At the HSE06@PBE level, strontium chloride(010) (No. 58) (16.6 Å slab) shows a calculated smallest direct gap of 6.449 eV. Experimentally, bulk SrCl2 (Fm-3m) has a band gap of 7.5 eV.
At the HSE06@PBE level, a sheet of Sb3GaSeS3Te2 (Cm) (2 layers) shows a calculated smallest direct gap of 0.494 eV.
According to PBE0@PBE, an atomically thin sheet of Hf₃S₄Se₂ (No. 8) (1 layer thick) has a calculated smallest direct gap of 2.550 eV.
At the HSE06@PBE level, Cd₃ZnSSe₃ (No. 8) shows a calculated smallest direct gap of 1.573 eV.
According to LDA (VWN), an atomically thin sheet of antimony tribromide (No. 12) (1 layer thick) has a calculated smallest direct gap of 2.565 eV.
According to DFT-PBEsol, the (11-20) surface of CdHgS2 (R3m) (4.1 Å film) has a calculated smallest direct gap of 1.617 eV.
At the HSE06@PBE level, HfPt2S6 (P-31m) shows a calculated smallest direct gap of 2.079 eV.
At the PBE+D3(BJ) level, an atomically thin sheet of magnesium indium selenide (No. 166) (2L) shows a calculated smallest direct gap of 0.603 eV.
At the PBE+D3(BJ) level, tetragonal silver thiogallate(110) (14.0 Å slab) shows a calculated smallest direct gap of 1.793 eV. In experiments on bulk AgGaS2 (chalcopyrite, I-42d), the band gap is 2.55 eV.
According to DFT-PBEsol, MgCd₄Se₂Te₃(100) (No. 119) (9.0 Å slab) has a calculated smallest direct gap of 1.382 eV.
At the DFT-PBEsol level, tantala(010) (No. 65) (19.5 Å slab) shows a calculated smallest direct gap of 1.970 eV. In the lab, bulk Ta2O5 (Amm2) shows a band gap of 4.0 eV (powder, diffuse reflectance).
According to HSE06@PBE, β-silicon nitride has a calculated smallest direct gap of 5.993 eV. Experimentally, Si3N4 (cubic spinel, Fd-3m) has a band gap of 4.8 eV (powder, soft X-ray absorption and emission spectroscopy).